Computed values

We ran HSE06 on MnSc2O4 in Fd-3m, no. 227 and found that its computed direct gap Eg^dir is 4.48 eV, its ρ is 4.03 g/cc and its E_hull (compound itself excluded from the hull) is 1 meV/atom.
We ran r2SCANh on FeAsSe in P21/c and found that its computed direct gap Eg^dir is 1.33 eV, its computed fundamental gap including spin–orbit effects is 1.18 eV, its ρ is 7.49 g/cc and its E_hull (compound itself excluded from the hull) is 272 meV/atom. In the lab, it shows a band gap of 0.6 eV (arsenopyrite type, ceramic, thermal gap, from resistivity at 600-900 K, resistivity vs temperature), a band gap of 0.6 eV (Arrhenius slope of resistivity) and a density of 7.24 g/cm³ (arsenopyrite type, 298 K, X-ray density).
We ran HSE06 on Sr2MgBi2 in Cmc21, no. 36 and found that its computed direct gap Eg^dir is 1.01 eV and its computed fundamental gap including spin–orbit effects is 0.47 eV.
We ran r2SCAN+U on Co8InO4(PO4)3F4 in P1, no. 1 and found that its computed direct gap Eg^dir is 1.02 eV and its computed fundamental gap including spin–orbit effects is 0.93 eV.
When CdZnGe2P4 in I-4 is calculated with r2SCAN+rVV10, the computed direct gap Eg^dir is 1.47 eV.
When Sb2Te2S in R-3m, no. 166 is calculated with HSE06, the computed direct gap Eg^dir is 0.50 eV and the computed fundamental gap including spin–orbit effects is 0.20 eV.
When ordered Mg0.25Hg0.75S in P-43m, no. 215 is calculated with HSE06, the computed direct gap Eg^dir is 1.37 eV and the computed fundamental gap including spin–orbit effects is 1.36 eV.
When SnTe in Cmcm is calculated with HSE06, the computed direct gap Eg^dir is 0.82 eV and the computed fundamental gap including spin–orbit effects is 0.07 eV. In the lab, SnTe (Fm-3m) shows a band gap of 0.3 eV (0 K) and a band gap of 0.2 eV.